RbPO<sub>3</sub> (Cmc2<sub>1</sub>, orthorhombic) was studied in DFT (PBE), where its volume equals 18.8 Å³ per atom. Measurements on RbPO3 (P21/c) find a volume of 16.50 Å³/atom (diffraction). Within DFT (r2SCAN), ScBC (P63/mmc) is found to have a volume of 8.9 Å³ per atom. Within DFT (PBE), Cu<sub>2</sub>B<sub>2</sub>S<sub>3</sub> (C2/m, monoclinic) is found to have a volume of 14.7 Å³ per atom. scheelite LiLuF<sub>4</sub> was studied in r2SCAN+rVV10, where its volume equals 11.3 Å³ per atom. Within DFT (r2SCAN), Lu<sub>4</sub>Hf<sub>3</sub>O<sub>12</sub> (R3, rhombohedral) is found to have a volume of 12.5 Å³ per atom. Li2Ca (P6/mmm) was studied in DFT (PBE), where its volume equals 28.9 Å³ per atom. Experimentally, Li2Ca (Fd-3m) has a volume of 28.94 Å³/atom (diffraction). MnThTe<sub>3</sub> (Cmcm, orthorhombic) was studied in DFT (r2SCAN), where its volume equals 30.0 Å³ per atom. TiCo2Be (Fm-3m) was studied in DFT (r2SCAN), where its volume equals 10.6 Å³ per atom. Ba<sub>3</sub>NiSb<sub>6</sub> (C2/m, monoclinic) was studied in DFT (r2SCAN), where its volume equals 34.1 Å³ per atom. Within DFT (r2SCAN), RbCeGa<sub>8</sub> (I4<sub>1</sub>/amd, tetragonal) is found to have a volume of 21.0 Å³ per atom. KHSO<sub>4</sub> (P1, triclinic) was studied in r2SCAN+rVV10, where its volume equals 13.0 Å³ per atom. In experiments on KHSO4 (Pbca), the volume is 13.96 Å³/atom (294 K, diffraction). FeAl (P4/mmm) was studied in DFT (r2SCAN), where its volume equals 12.6 Å³ per atom. When FeAl (Pm-3m) is measured, the volume is 12.32 Å³/atom (diffraction). CaP<sub>3</sub> (P-1, triclinic) was studied in DFT (r2SCAN), where its volume equals 20.3 Å³ per atom. Within DFT (r2SCAN), Sr2Zn2ZrN4 (R-3m) is found to have a volume of 13.9 Å³ per atom. Within DFT (r2SCAN), RbLu2Cl6 (Fm-3m) is found to have a volume of 30.8 Å³ per atom. Within DFT (r2SCAN), Li<sub>2</sub>NbReAl<sub>2</sub> (P4/nmm, tetragonal) is found to have a volume of 17.0 Å³ per atom. Within r2SCAN+rVV10, FeI<sub>2</sub>F (P4<sub>2</sub>/mmc, tetragonal) is found to have a volume of 26.7 Å³ per atom. KBeF3 (P212121) was studied in DFT (PBE), where its volume equals 15.7 Å³ per atom. Within hybrid DFT (HSE06), KFeS<sub>2</sub> (C2/c, monoclinic) is found to have a volume of 26.4 Å³ per atom. As measured, KFeS2 (C2/c) has a volume of 24.80 Å³/atom (diffraction). Within DFT (r2SCAN), KMnFeAs<sub>2</sub> (I-4m2, tetragonal) is found to have a volume of 22.8 Å³ per atom. Gd<sub>2</sub>Pd<sub>2</sub>Pb (P4/mbm, tetragonal) was studied in DFT (r2SCAN), where its volume equals 22.9 Å³ per atom. Experimentally, it has a volume of 22.54 Å³/atom (diffraction). MgInGaTe<sub>4</sub> (R3m, rhombohedral) was studied in r2SCAN+rVV10, where its volume equals 32.4 Å³ per atom. Within r2SCAN+rVV10, Na<sub>2</sub>CuAlP<sub>2</sub> (P-4m2, tetragonal) is found to have a volume of 17.6 Å³ per atom. Within r2SCAN+U, LiZnNiF6 (P42nm) is found to have a volume of 10.4 Å³ per atom.